- W2Ir4CuNi (space group P4/nmm), +3% biaxial strain in the (001) plane: GGA-PBEsol density of states within about 0.4 eV of the Fermi energy 0.650 states/eV per atom, strain energy per atom 27.46 meV/atom, ⟨σ∥⟩ (tension positive) 10.30 GPa
- PtCu (space group P213): r²SCAN Poisson's ratio (Hill) 0.481, longitudinal wave velocity of the polycrystalline aggregate 3.719 km s⁻¹, speed of sound (shear waves, polycrystal) 0.716 km s⁻¹, Debye temperature from elastic wave velocities 101.6 K [measured: PtCu (R-3m): Debye temperature 313.6 K (calorimetric, specific heat below 30 K)]
- Mg4RbSb3 (space group P4/mmm), -1% [001] uniaxial strain: HSE calculated direct band gap 1.533 eV, mh* (harmonic average over directions) 0.531 m0, strain energy per atom 0.304 meV/atom, σ (uniaxial, tension positive) -0.311 GPa
- AlGa3N2P2 (space group Pm): PET-OMat-S (machine-learned potential) formation enthalpy -0.41 eV per atom
- Zr6C (space group P-31m): HSE average volume per atom 21.2 A^3/atom
- BiInSb2S3Te3 (space group Cm), Cm ordering, 67% unlike pairs: r2SCAN+D3(BJ) absorption edge at α = 10 μm⁻¹ 1.007 eV, R at 589 nm 52.19 %, refractive index at 589 nm 4.665, imaginary part of the refractive index at 589 nm 2.634, refractive index at 193 nm 1.214, imaginary part of the refractive index at 193 nm 1.614
- RhIr3La2Ge4 (space group P-4m2), under 10 GPa pressure: PBEsol+DMFT largest screened d-shell local moment in the paramagnetic phase 0.033 μB, largest instantaneous d-electron local moment 1.182 μB, mass enhancement m*/m 1.009
- NiPt7 (space group Fm-3m): optB86b-vdW net spin moment 0.22 μB/atom